Simulation summary

Crystal & Space group & System & Functional & Remark & Atomic volume [Å³ per atom] & measured \\
\hline
Co$_2$NI & P$\bar{4}$m2, No. 115 & - & PET-MAD-S 1.6 (machine-learned potential) & - & 16 & - \\
WSnS$_4$ & Pmma, No. 51 & under uniaxial strain of +0.5% in the [010] direction & r2SCAN+rVV10 & doubtful: it relaxed to a cell whose proportions differ from the given one's by over 8% & 21 & - \\
LaHfNO2 & Pmma & at 12 GPa & MACE-MPA-0+D3(BJ) (machine-learned potential) & - & 13 & - \\
ZrRuN2 & R-3m & - & DFT (PBE) & - & 11 & - \\
Fe$_3$Pd & Pm$\bar{3}$m, No. 221 & - & SevenNet-l3i5 (machine-learned potential) & not the ground state & 13 & - \\
Ge$_2$Bi$_2$Te$_5$ & Cm, No. 8 & - & PET-OMAD-S (machine-learned potential) & - & 31 & - \\
LaPd2Ge2 & I4/mmm & +1% uniaxial strain along [100] & DFT (PBEsol) & - & 19 & - \\
ordered CdS$_{0.5}$Te$_{0.5}$ & P3m1, No. 156 & +3% equibiaxial strain in (0001) & r2SCAN meta-GGA & - & 31 & - \\
ZrPtSe$_4$ & P$\bar{3}$m1, No. 164 & +0.8% equibiaxial strain in (0001) & PBE+D3(BJ) & - & 22 & - \\
Cu$_3$Ni & Pm$\bar{3}$m, No. 221 & - & DFT (PBE) & - & 12 & - \\
CuPb$_4$Se$_4$S$_4$ & R3m, No. 160 & - & PET-MAD-S 1.6 (machine-learned potential) & - & 27 & - \\
HfTa$_2$ZrSi$_4$ & Pmm2, No. 25 & -1% equibiaxial strain in (001) & DFT (PBE) & - & 17 & - \\
ilmenite-type MnGeO3 & R-3 & +2% uniaxial strain along [0001] & PET-OMat-S (machine-learned potential) & - & 11 & unstrained MnGeO3 (Pbca): volume 12.07 Å³/atom (diffraction) \\
ordered Ga$_{0.5}$Al$_{0.5}$N & P4/mmm, No. 123 & - & PET-OMAD-S (machine-learned potential) & - & 9 & - \\
Fe$_3$Pt$_3$PdNi$_5$ & Pm, No. 6 & - & EAM (force field) & - & 12 & - \\
Zn2SiGeP4 & Pc & - & PET-OMat-S+D3(BJ) (machine-learned potential) & - & 19 & - \\
PbSi$_4$C$_5$ & I$\bar{4}$, No. 82 & - & GFN1-xTB (tight binding) & - & 12 & - \\
ordered InTe$_{0.5}$S$_{0.5}$ & Fmmm, No. 69 & under uniaxial strain of +0.8% in the [001] direction & PET-MAD-S 1.6 (machine-learned potential) & - & 30 & - \\
TiFe & Pm-3m & - & LAK & - & 13 & volume 13.18 Å³/atom (diffraction) \\
HfZr2CN2 & I4mm & +1.6% biaxial strain in the (001) plane & DFT (PBE) & - & 13 & - \\
ZnSn$_3$O$_4$ & P4mm, No. 99 & - & PET-OMAD-S+D3(BJ) (machine-learned potential) & - & 16 & - \\
wurtzite GaN & P63mc & -1.2% biaxial strain in the (11-20) plane & DFT (PBE) & - & 12 & unstrained GaN (P63mc): volume 11.52 Å³/atom (diffraction) \\
In3PAs2 & P3m1 & - & DFT-LDA & - & 26 & - \\
Li$_2$HOI & Pnma, No. 62 & - & SevenNet-l3i5 (machine-learned potential) & - & 20 & volume 19.12 Å³/atom (diffraction) \\